{"formula": "Pb2SeTe", "sg": "Pmm2", "case": "+2.4% uniaxial strain along [010]", "xc": "DFT-HSE06", "calculated smallest direct gap [eV]": 0.826, "E(ε) − E(0) [meV/atom]": 5.728, "applied uniaxial stress (σ > 0 for tension) [GPa]": 2.240, "measured": "unstrained PbSe0.5Te0.5 (alloy, Fm-3m): band gap = 0.3 eV (300 K, optical gap)"}
{"formula": "MgZn2O3", "sg": "P3m1", "xc": "PET-OMAD-S (machine-learned potential)", "atomic volume [Å³ per atom]": 11.8}